CuGa2PS2 (space group No. 119), under uniaxial strain of +1.5% in the [001] direction by PBEsol → m_e* 0.12 m_0
W2CoPd4Cu (space group No. 123) by r2SCAN → formation energy from the elements 0.31 eV per atom
Lu6Se5 (space group No. 12), +0.8% biaxial strain parallel to (001) by PBEsol → N(E) within ~0.4 eV of E_F 0.528 states/eV per atom, E_strained − E_unstrained 0.893 meV/atom, average in-plane stress (tensile positive) 0.856 GPa
NbAu5 (space group No. 65), +2% biaxial strain parallel to (001) by HSE06 → calculated band gap E_g 0.00 eV
ScHf2VC4 (space group P2/m), -3% biaxial strain in the (010) plane by PBEsol → atomic volume 10.8 Å³ per atom
Fe2Al3 (space group No. 139) by PBEsol+DMFT → largest long-lived d-shell local moment in the paramagnetic state 0.304 μ_B, largest instantaneous d-shell magnetic moment 1.626 μ_B, quasiparticle mass enhancement 1.444
bismuth oxytelluride (Bi2O2Te) (space group No. 139) by TM → calculated band gap E_g 0.00 eV
C6H4F4Br2Bi2 (space group No. 2) by rVV10 → lowest optical phonon frequency at Γ (imaginary shown as negative) 26.18 cm^-1
Lu2NiZnO6 (space group No. 12) by vdW-DF-cx → formation energy from the elements -2.55 eV per atom
LuNiPd3In (space group No. 160) by MGGAC → calculated band gap E_g 0.00 eV
nickel digermanide (NiGe2) (space group No. 225) by PET-OMat-S (machine-learned potential) → aggregate compressional wave velocity V_P 4.408 km s⁻¹, polycrystalline transverse sound velocity 1.832 km s⁻¹, θ_D^el 246.8 K
delta-potassium hexafluoroaluminate, starting from the Immm structure by evGW0@r2SCAN (remark: doubtful: differences from other cells or methods may come from unequal k-meshes, smearings or other settings) → calculated band gap E_g 11.10 eV
Cd4SeSTe2 (space group I-4) by MS1 → calculated lowest direct band-gap energy E_dir 0.956 eV
Co3BiO8 (space group No. 166), under 20 GPa by r2SCAN → N(E) within ~0.4 eV of E_F 0.518 states/eV per atom, spin polarization ratio near the Fermi energy -85.31 %, largest atomic spin magnetic moment 0.501 μ_B
Nb6Mg3Ag (space group No. 38) by r2SCAN → atomic volume 18.9 Å³ per atom
YAB (YAl3B4O12) (space group R32), at 12 GPa by PET-OMat-S (machine-learned potential) → atomic volume 8.7 Å³ per atom [experimental value: YAl3B4O12 (R32) at ambient pressure: volume = 9.03 Å³/atom (diffraction)]
Hf3Sn (space group Cmcm) by PET-MAD-S 1.6 (machine-learned potential) (remark: without LO-TO splitting) → highest phonon wavenumber at q = 0 (without LO–TO splitting) 169 cm^-1
Hg2Zn5S5Se2 (space group R3m), +1.6% biaxial strain in the (0001) plane by LDA → calculated lowest direct band-gap energy E_dir 0.597 eV
ordered Zr0.5Ti0.5O2 (space group No. 47), under uniaxial strain of -2.4% in the [010] direction by r2SCAN → maximum distance from O to its first-shell neighbors 2.074 Å, average transverse strain 0.353 %
SiN2 (space group Pa-3), +2.4% uniaxial strain along [001] by PBEsol → m_e* 0.63 m_0
TaTi2Se6 (space group C2/m), on the lattice of TaSn2Se6 by MVS → net spin moment 0.09 μB per atom
Cu2Au3Ge (space group Cmmm) by r2SCAN (remark: without LO-TO splitting) → highest phonon wavenumber at q = 0 (without LO–TO splitting) 159 cm^-1
Lu2AlNbO7 (space group No. 8), -0.8% biaxial strain parallel to (001) by LAK (remark: doubtful) → harmonic average of the effective mass of holes over crystal directions 3.262 m_0
Mg2Cd2ZnTe5 (space group Cm) by LDA → m_e* 0.11 m_0